Simulation summary

At the PET-MAD-S 1.6 (machine-learned potential) level, TaRuCN in P4/mmm shows a K_0 of 302 GPa. According to GW (G0W0 from PBE), rhombohedral ordered AlP0.5As0.5 in R3m, no. 160 has a calculated band gap E_g of 2.06 eV. At the PBE+D3(BJ) level, hexagonal WHfS4 in P-6m2, no. 187 (in the unit cell of WMoS4) shows a density of electronic states g(E) within roughly 0.2 eV on either side of the Fermi level of 0.153 states/eV per atom. At the DFT-PBEsol level, tetragonal ordered GaTe0.5S0.5 in P4/mmm, no. 123 (1 GPa) shows an atomic volume of 20.9 Å³/atom. At the PBE+D3(BJ) level, trigonal WTiSSe3 in P3m1, no. 156 shows a density of electronic states g(E) within roughly 0.2 eV on either side of the Fermi level of 0.204 states/eV per atom. At the GLLB-SC level, 2H-tungsten diselenide in P63/mmc, no. 194 ((0001) biaxial strain, ε = +0.5%) shows a CBM effective mass of 0.47 mₑ. At the SevenNet-0 (machine-learned potential) level, ε-lutetium sulfide (uniaxial strain ε = -1% along [11-20]) shows an atomic volume of 23.8 Å³/atom. As measured, unstrained AlSb (F-43m) has a highest zone-centre phonon of 319 cm⁻¹ (infrared reststrahlen reflectivity). At the PET-MAD-S 1.6+D3(BJ) (machine-learned potential) level, AlSb (aluminum antimonide) ((001) biaxial strain, ε = -3.6%) (remark: without LO-TO splitting) shows a maximum zone-center phonon frequency (no LO-TO splitting) of 327 cm⁻¹. At the DFT-PBE level, tetragonal TiMn2As in I41/amd, no. 141 shows a unit-cell parameter a of 3.666 Å and a unit-cell edge length c of 31.57 Å. At the SevenNet-l3i5 (machine-learned potential) level, tetragonal NaScTi2O6 in I-42m, no. 121 shows a softest optical mode frequency at q = 0 (negative if unstable) of -220.8 cm⁻¹. According to DFT-PBE, orthorhombic PdAuSn8 in C222, no. 21 has a softest optical mode frequency at q = 0 (negative if unstable) of 35.49 cm⁻¹. According to DFT-PBE, hexagonal ZrCo3B2 in P6/mmm, no. 191 (uniaxial strain ε = -1% along [11-20]) has a density of electronic states g(E) within roughly 0.2 eV on either side of the Fermi level of 0.559 states/eV per atom, an E_strain of 0.912 meV per atom and a tension-positive uniaxial stress of -3.014 GPa. Experiment gives BaTeO3 (P21/m) a smallest direct gap of 3.8 eV (powder, diffuse reflectance). According to BLYP, monoclinic BaTeO3 (barium tellurite) in P21/m, no. 11 has a calculated E_g^dir of 2.771 eV. According to SevenNet-l3i5 (machine-learned potential), tetragonal Al2Cu in I4/mmm, no. 139 (remark: without LO-TO splitting) has a maximum zone-center phonon frequency (no LO-TO splitting) of 290 cm⁻¹. According to DFT-PBEsol, tetragonal ordered Sc0.5Al0.5N in P4/mmm, no. 123 (uniaxial strain ε = +1% along [100]) has a unit-cell edge length c of 4.298 Å, a ρ_calc of 4.153 g/cm3, an average nearest-neighbour interatomic distance of 2.149 Å, a distance from aluminum to the closest atom in its first coordination shell of 2.149 Å, a maximum first-shell bond length around aluminum of 2.156 Å and an average lateral strain of -0.176 %. At the DFT-PBEsol level, tetragonal TaMoO4 in P-421m, no. 113 shows a ρ_calc of 8.346 g/cm3, an average nearest-neighbour interatomic distance of 1.986 Å, a unit-cell parameter a of 4.899 Å, a unit-cell edge length c of 5.653 Å and a mean distance d_avg of the 6 nearest atoms from the Mo site of 2.011 Å. At the DFT-PBEsol level, tetragonal TaCoAl2 in I4/mmm, no. 139 (remark: not the ground state) shows a magnetic moment per atom of 0.12 μB/atom. At the DFT-PBEsol level, a two-dimensional (2D) nanosheet of ordered Sb2Se1.5Te1.5 (biaxially strained in plane by +1.5%) shows a calculated E_g^dir of 0.858 eV. When MnS2 (pyrite, Pa-3) is measured, the ordered moment is 5 μB (for Mn). At the DFT-PBEsol level, cubic MnS2 (manganese disulfide) in Pa-3, no. 205 (AFM stacking of FM (001) layers) shows a maximum atom-resolved spin moment of 1.263 μB and an energy difference ΔE with respect to the ferromagnetically initialised state of 12.81 meV per Mn atom. At the DFT-r2SCAN level, PdAuPb4 in I422 (+2.4% biaxial strain in the (001) plane) shows an out-of-plane strain normal to (001) of -2.749 %. According to DFT (LDA), monoclinic Cu2TlSe2O10 in C2/m, no. 12 has a maximum atom-resolved spin moment of 0.000 μB. According to GFN1-xTB (tight binding), monoclinic ordered InP0.2As0.8 in Cm, no. 8 (remark: without LO-TO splitting) has a maximum zone-center phonon frequency (no LO-TO splitting) of 329 cm⁻¹. According to DFT-PBEsol, tetragonal HfZrSi2O8 in I-4m2, no. 119 (uniaxial strain ε = -1.6% along [100]) has a calculated band gap E_g of 4.83 eV. At the rVV10 level, hexagonal GST-147 ((0001) biaxial strain, ε = -2.4%) shows an atomic volume of 32.4 Å³/atom. According to PET-MAD-S 1.6 (machine-learned potential), cubic Y3AlN4 in P-43m, no. 215 has an E_form of -1.55 eV/atom. At the MACE-MPA-0 (machine-learned potential) level, orthorhombic MnPtNi6 in Pmm2, no. 25 shows a K_0 of 189 GPa. At the DFT-PBE level, rhombohedral ordered Hf0.6Zr0.4N in R-3m, no. 166 ((0001) biaxial strain, ε = +1%) shows a unit-cell parameter a of 3.262 Å, a unit-cell edge length c of 39.20 Å, a ρ_calc of 10.86 g/cm3, an average nearest-neighbour interatomic distance of 2.279 Å, a distance from nitrogen to the closest atom in its first coordination shell of 2.264 Å and a maximum first-shell bond length around nitrogen of 2.328 Å. At the DFT-PBEsol level, monoclinic TiSiO4 (titanium orthosilicate) in Cc, no. 9 shows an E_form of -2.96 eV/atom. At the PW91 level, a two-dimensional (2D) nanosheet of SnPtS2Se2 (biaxially strained in plane by +0.8%) shows a CBM effective mass of 0.54 mₑ. When unstrained BaSnO3 (Pm-3m) is measured, the smallest direct gap is 3.5 eV (single crystal, onset of direct absorption, approximate, ellipsometry). At the HSE06@PBE level, cubic BaSnO3 (barium stannate) in Pm-3m, no. 221 (in the unit cell of SrSnO3) shows a calculated E_g^dir of 3.639 eV. As measured, V3Sn (Pm-3n) has a = 4.958 Å (diffraction). At the DFT-r2SCAN level, A15 V3Sn shows a ρ_calc of 7.482 g/cm3, an average nearest-neighbour interatomic distance of 2.543 Å, a unit-cell parameter a of 4.940 Å and a mean distance d_avg of the 12 nearest atoms from the Sn site of 2.761 Å. At the rev-vdW-DF2 level, monoclinic AlP2N3 in C2/m, no. 12 ((001) biaxial strain, ε = +1%) shows a maximum first-shell bond length around nitrogen of 1.886 Å and an out-of-plane strain normal to (001) of -1.146 %.